DFT results

When SrLuCuS3 in No. 63 (biaxially strained by +3% in the (001) plane) is calculated with r²SCAN, the longest Sr–neighbour distance in the first coordination sphere is 3.162 angstrom and the strain along the (001) plane normal is -1.352 %.
When A15 trichromium silicide (shear strain of +2.25% between the [110] and [001] directions) is calculated with PET-OMat-S (machine-learned potential), the E_strain is 2.624 meV atom⁻¹ and the σ_shear is 3.254 GPa.
We ran r²SCAN on Mn2SeO4 in No. 70 and found that its maximum spin magnetic moment on a single atom is 4.510 Bohr magnetons.
When CoCuSi4 in No. 166 (biaxially strained by +1.5% in the (0001) plane) is calculated with GGA-PBEsol, the mean atomic volume is 14 Å³/atom.
We ran MACE-MPA-0 (machine-learned potential) on RbScRu2O6 in No. 121 and found that its heat of formation is -1.6 eV/atom.
When InAlO3 in R3m (-2.25% biaxial strain in the (10-10) plane) is calculated with GGA-PBE, the mean atomic volume is 11 Å³/atom.
When cerussite (lead carbonate) in No. 62 ((001) plane strained biaxially by +2%, remaining dimensions unchanged) is calculated with HSE06@PBE, the calculated smallest direct gap is 4.918 eV. Experimentally, unstrained PbCO3 (Pnma) has a band gap of 4.4 eV.
When CdSnSTe in Amm2 is calculated with LDA, the density of states within about 0.2 eV of the Fermi energy is 0.186 states/eV per atom and the mean Fermi velocity ⟨v_F⟩ is 5.501 10⁵ m/s.
We ran SevenNet-0 (machine-learned potential) on ordered W0.75Mo0.25Ge0.25Si1.75 in No. 107 (biaxially strained by +3% in the (110) plane) and found that its mean atomic volume is 14 Å³/atom.
When Mg4CuO5 in I4/mmm (-1% biaxial strain in the (001) plane) is calculated with GGA-PBEsol, the unit-cell parameter a is 2.943 angstrom, the unit-cell parameter c is 21.20 angstrom, the density ρ is 4.354 g cm⁻³, the average nearest-neighbour interatomic distance is 2.081 angstrom, the minimum first-shell coordination distance d_min of O is 2.081 angstrom and the longest O–neighbour distance in the first coordination sphere is 2.146 angstrom.
We ran PET-MAD-S 1.6+D3(BJ) (machine-learned potential) on h-magnesium oxide and found that its mean atomic volume is 11 Å³/atom. In the lab, MgO (Fm-3m) shows a volume of 9.34 Å³/atom (diffraction).
When ordered GaP0.4As0.6 in No. 44 (+2% uniaxial deformation along [010]) is calculated with GGA-PBEsol, the mean atomic volume is 22 Å³/atom.
When half-Heusler LuPtBi in No. 216 is calculated with LDA+U, the mean atomic volume is 23 Å³/atom.
When ordered Ta1.5Nb0.5O5 in No. 25 (biaxially strained by +2% in the (100) plane) is calculated with PBE0@PBE, the calculated bandgap is 4.3 eV.
When NiAs-type beryllium selenide is calculated with PET-OMat-S (machine-learned potential), the mean atomic volume is 15 Å³/atom.
When Bi4PO4I in No. 12 (biaxially strained by +0.75% in the (001) plane) is calculated with SevenNet-l3i5 (machine-learned potential), the E_strain is 0.757 meV atom⁻¹ and the mean biaxial stress (tension positive) is 0.787 GPa.
When ordered AgGa0.5Al0.5S2 in No. 5 is calculated with HSE03, the calculated bandgap is 2.4 eV.
When TiO2 (titanium dioxide) in No. 137 (in the ZrO2 lattice) is calculated with GW (G0W0@PBE), the calculated bandgap is 2.8 eV. Measurements on unstrained TiO2 (anatase, I41/amd) find a band gap of 3.18 eV.
When PtPdSi2 in No. 31 (biaxially strained by -3% in the (001) plane) is calculated with LDA, the mean atomic volume is 14 Å³/atom.
When ordered Ga0.4Al0.6N in No. 160 is calculated with SevenNet-l3i5 (machine-learned potential), the bulk modulus is 185 GPa.
When MnPdNi2 in No. 47 is calculated with GGA-PBEsol, the mean atomic volume is 12 Å³/atom.
When In2AlP2As in No. 156 is calculated with LDA, the heat of formation is -0.3 eV/atom.
We ran PET-OMat-S (machine-learned potential) on GeSi2O6 in No. 5 (-1.2% uniaxial deformation along [100]) and found that its mean atomic volume is 14 Å³/atom.
When Ba2ZrTiO6 in Amm2 (-1.5% biaxial strain in the (001) plane) is calculated with rigid-ion Morse (force field) (remark: doubtful), the mean atomic volume is 14 Å³/atom.